DFT results

With r2SCAN, we obtain for AgBrH3N [No. 11] an E_form of -0.45 eV/atom. Calculations on a (001) surface slab of AlW (about 11 Å thick, with Ni for the outermost Al) with r2SCAN yield a vacuum work function of 4.15 eV. Calculations on a tantalum-for-vanadium substitution (Ta_{V}) in VSe (vanadium(II) selenide) [No. 63] (1 in 16) with PBEsol (remark: doubtful: the moment doesn't fit the electron count, so bands are partly filled on this k-mesh) yield a total spin magnetic moment of the cell of 1.691 Bohr magnetons and a largest atomic spin magnetic moment of 2.002 Bohr magnetons. Calculations on a neutral iridium vacancy defect (Va_{Ir}) in IrO5V [No. 15] (28-atom cell, from the pure elements) with r2SCAN (remark: doubtful) yield a formation energy E_f of 6.41 eV. With r2SCAN, we obtain for a neutral chlorine vacancy defect (Vac_{Cl}) in ClH2LuO2 [No. 11] (24-atom cell) a total spin magnetic moment of the cell of 1 Bohr magnetons and a largest atomic spin magnetic moment of 0.055 Bohr magnetons. With mBEEF, we obtain for the (010) surface plane of Ca2IrLa [No. 62] (14.4 Å film) (remark: doubtful: it includes the strain energy of another functional's geometry) a surface energy σ of 0.53 J/m^2. With r2SCAN, we obtain for Co3Cu7Pt2 [No. 10] an average bond length from Co to its 12 closest atoms of 2.582 Å and an average bond length from Pt to its 12 closest atoms of 2.602 Å. With N12, we obtain for the (100) surface of LaPdAuGe2 [P4/nmm] (4.4 Å film) (remark: doubtful: it includes the strain energy of another functional's geometry) a surface energy σ of 1.08 J/m^2. Calculations on AsCoSc2 [No. 38] with vdW-DF3-opt2 yield a D(E) averaged from about 0.4 eV below to about 0.4 eV above E_F of 0.729 states/eV per atom. Calculations on an arsenic-for-tantalum substitution (As_{Ta}) in TaTe4 (tantalum tetratelluride) [No. 15] (1 in 6) with HSE06 (remark: doubtful: it includes the strain energy of another functional's geometry) yield a substitution energy of 2.60 eV. Calculations on the (110) surface plane of Al2CuPd [No. 225] (12.7 Å film) with mTASK yield a D(E) averaged from about 0.2 eV below to about 0.2 eV above E_F of 0.254 states/eV per atom. Calculations on a sheet of ZrTi3Te8 with mBEEF yield a vacuum work function of 5.17 eV. Calculations on Mg5Si3 [No. 140] with r2SCAN yield a D(E) averaged from about 0.4 eV below to about 0.4 eV above E_F of 0.281 states/eV per atom. Calculations on a neutral Sb vacancy in Sr4Bi2Sb [I-42d] (28-atom cell) with r2SCAN yield a D(E) averaged from about 0.4 eV below to about 0.4 eV above E_F of 0.416 states/eV per atom. With HISS, we obtain for a neutral F vacancy (site 3 of 3) in PdGaF6 [P-1] (32-atom cell) a D(E) averaged from about 0.4 eV below to about 0.4 eV above E_F of 0.271 states/eV per atom. Experimentally, bulk Cd2Se3Zn (alloy, P63mc) has a band gap of 1.99 eV (295 K, photoluminescence). With r2SCAN+D3(BJ)-ATM, we obtain for the (010) surface plane of Cd2Se3Zn [No. 44] (18.9 Å film) a theoretical E_gap of 1.52 eV. With PBEsol, we obtain for the (11-20) surface plane of Co2Fe2Ni [No. 160] (7.4 Å film) a surface energy σ of 2.75 J/m^2. With PBEsol, we obtain for IrRu2Sc3 [No. 164] a cell volume per atom of 15.9 Å^3/atom. With r2SCAN, we obtain for a neutral Ge vacancy (site 2 of 2) in YGe2TaO8 [I-4m2] (36-atom cell) a total spin magnetic moment of the cell of 4 Bohr magnetons and a largest atomic spin magnetic moment of 0.692 Bohr magnetons. With r2SCAN+rVV10, we obtain for the (11-20) surface of CaNiSi2 [P63/mmc] (9.6 Å film) a vacuum work function of 4.02 eV. Calculations on a palladium-for-germanium substitution (Pd_{Ge}) in Fe13Ge3 [No. 221] (1 in 6) with MACE-MPA-0 (machine-learned potential) yield a substitution energy of 1.00 eV. With mBEEF, we obtain for a titanium-for-silicon substitution (Ti_{Si}) in Mg2SiO4 (dimagnesium silicate) [No. 36] (1 in 10) (remark: doubtful: it includes the strain energy of another functional's geometry) a substitution energy of -1.22 eV. With optPBE-vdW, we obtain for a two-dimensional structure of Se2Te [No. 166] (5 layers) an E_vac − E_CBM of 5.56 eV. Calculations on Nb3Ni5Sb5 [C2] with PBEsol yield an E_form of -0.32 eV/atom.